First-principles data

Task: estimate the GGA-PBE result for SrPbTiSnO6 in R3m (uniaxial strain ∥ [0001]: +1.5%) (remark: doubtful).
Answer: m_e* 0.46 m_e

Q: What does PET-MAD-S 1.6 (machine-learned potential) give for Ga2AlP2Sb in Cm?
A: The formation energy is -0.43 eV atom⁻¹.

Q: What does GGA-PBE give for LiPb2ReO6 (lithium lead rhenium oxide) in Fm-3m?
A: The m_e* is 0.73 m_e.

Q: What does r2SCAN+rVV10 give for Ga2AlB3N6 in P3m1?
A: The near-Fermi-level density of states (DOS, window half-width ≈ 0.4 eV) is 0.256 states/eV per atom.

Task: estimate the PBE+D3(BJ) result for In4TeSeS2 in P3m1.
Answer: calculated E_g (direct) 0.259 eV

Task: estimate the rVV10 result for alpha-molybdenum(III) chloride ((001)-plane biaxial strain: -1.2%).
Answer: average volume per atom 22.4 Å³/atom
When unstrained MoCl3 (C2/m) is measured, the volume is 22.22 Å³/atom (diffraction).

Q: What does GGA-PBEsol give for hexagonal cadmium(II) selenide?
A: The average volume per atom is 28.3 Å³/atom.
As measured, it has a volume of 28.05 Å³/atom (diffraction).

Q: What does AM05 give for ScBa2BiO6 in P4/mmm (P4/mmm order with 67% unlike pairs) (remark: doubtful: it includes the strain energy of another functional's geometry)?
A: The energy relative to the P4/mmm ordering with 33% unlike pairs is -21.04 meV per atom.